DFT results

## Cs4P2S5 (Cm)
DFT (LDA) results
remark: doubtful
orientationally averaged effective hole mass (harmonic average): 2.890 m_e

## Rh2O3(II)-type diindium trioxide, ε_biax = -0.5% in the (100) plane
DFT-PBE results
electron effective mass: 0.13 m_e
measured: unstrained In2O3 (cubic, Ia-3): electron mass 0.3 m_e

## BaTb2Co2O7 (C2/m)
PBE+U results
V/N: 12.4 Å³/atom

## In2Ga3AlAs6 (Cm), ε_biax = +0.5% in the (001) plane
DFT-PBEsol results
longest In bond length in the first coordination shell: 2.626 Å
εzz (z normal to the (001) plane): -0.400 %

## B4 magnesium monoxide, ε_biax = -1.5% in the (11-20) plane
MACE-MPA-0 (machine-learned potential) results
remark: without LO-TO splitting
ω_max(Γ): 519 cm⁻¹
measured: unstrained MgO (rocksalt, Fm-3m): highest zone-centre phonon 396 cm⁻¹ (single crystal, 300 K, infrared spectroscopic ellipsometry)

## Mn2P2S3Se3 (Cm), ε_biax = -1% in the (001) plane
LDA+U results
max. atomic spin moment ms: 4.283 μ_B
measured: unstrained MnPS1.5Se1.5 (alloy, layered rhombohedral, MnPSe3 type, R-3): ordered moment 4.37 μB (for Mn, 15 K, neutron magnetic PDF)

## In2GaN3 (Imm2)
DFT-PBEsol results
ΘD (elastic): 430.9 K

## Pb4SSeTe2 (R3m)
rVV10 results
electron effective mass: 0.12 m_e